TiPtZn in P4mm; DFT (PBEsol); formation energy per atom -0.62 eV/atom
rhombohedral Sr<sub>2</sub>AuO<sub>2</sub>I in R-3m; r²SCAN50; calculated minimum direct band gap 6.649 eV
monoclinic BiSI in P2<sub>1</sub>/m; r²SCAN+D3(BJ) (remark: without LO-TO splitting); ω<sub>max</sub>(Γ) 255 cm-1 [observed: BiSI (Pnma): highest zone-centre phonon = 284 cm⁻¹ (film, Raman)]
hexagonal TiSi<sub>2</sub>C<sub>3</sub> in P6<sub>3</sub>mc; PET-MAD-S 1.6+D3(BJ) (machine-learned potential); lowest zone-center optical phonon frequency (negative if imaginary) 86.99 cm-1; Tr(κ<sub>L</sub>)/3 at room temperature 166.8 W m-1 K-1; κ<sub>lat</sub> ⊥ c at room temperature 205.6 W m-1 K-1; c-axis κ<sub>lat</sub> at room temperature 89.31 W m-1 K-1; mean κ<sub>lat</sub> of the monoisotopic crystal at room temperature 193.1 W m-1 K-1
orthorhombic Sr<sub>2</sub>CdSb<sub>2</sub> in Cmc2<sub>1</sub>, uniaxial strain ε = -1% along [001]; DFT (PBEsol) (remark: without LO-TO splitting); ω<sub>max</sub>(Γ) 156 cm-1
monoclinic YAgSe<sub>2</sub> in C2/m, (010) plane strained biaxially by -1%; SevenNet-l3i5 (machine-learned potential); strain energy per atom 1.197 meV/atom; mean in-plane stress (negative in compression) -0.737 GPa
rhombohedral MgCN<sub>2</sub> in R-3m; RPA@r²SCAN; formation energy per atom -0.67 eV/atom [observed: formation enthalpy = -61 kcal/mol, or -0.661 eV/atom (298 K)]
rhombohedral Ga<sub>2</sub>B<sub>2</sub>P<sub>3</sub>Sb in R3m, at the lattice parameters of Al<sub>2</sub>B<sub>2</sub>P<sub>3</sub>Sb; DFT (PBEsol) (remark: without LO-TO splitting); ω<sub>max</sub>(Γ) 731 cm-1
PdMn7 in Fm-3m, -1% biaxial strain in the (001) plane; r2SCAN meta-GGA (remark: doubtful); average DOS within approximately ±0.2 eV of the Fermi level 0.838 states/eV per atom; strain energy per atom -0.567 meV/atom; mean in-plane stress (negative in compression) 0.294 GPa
rock-salt GaN in Fm-3m, +3% biaxial strain in the (110) plane; HSE06 hybrid DFT; calculated minimum direct band gap 3.319 eV; strain energy per atom 28.85 meV/atom; mean in-plane stress (negative in compression) 15.76 GPa [observed: unstrained GaN (hexagonal, P63mc): band gap = 3.4 eV]
Mg4S2SeTe in Cm; HSE06 hybrid DFT; calculated minimum direct band gap 1.827 eV; hole eff. mass (directional harmonic avg.) 0.429 m_0
monoclinic SnO<sub>2</sub> in P2<sub>1</sub>/c; HSE06 hybrid DFT (remark: doubtful: two programs disagree under PBEsol); unit-cell edge length c 9.041 Å
trigonal Y<sub>3</sub>AsTe<sub>2</sub> in P-3m1, (0001) plane strained biaxially by -0.75%; HISS+SOC; calculated energy band gap 0.00 eV
VTaGe4 in C2/m; optB88-vdW; average DOS within approximately ±0.2 eV of the Fermi level 0.367 states/eV per atom
orthorhombic SrBiAgSe<sub>3</sub> in Cmcm; HSE06 hybrid DFT; calculated energy band gap 1.80 eV
cubic BeTe in F-43m, uniaxial strain ε = -1% along [001]; PET-MAD-S 1.6 (machine-learned potential); strain energy per atom 0.266 meV/atom; stress along the uniaxial loading direction (positive for tension) -0.526 GPa